We ran PBEsol+DMFT on ilmenite-type MnNiO3 (space group R-3) (-3% biaxial strain in the (0001) plane) and found that its computed band gap is 2.45 eV. Experiment gives MnNiO3 (rhombohedral, R-3) a band gap of 2.2 eV (nanostructure, UV-visible absorption).

We ran HSE on ordered Mg0.5Zn0.5S0.75Se0.25 (space group R3m, rhombohedral) and found that its volume is 22.1 A^3/atom.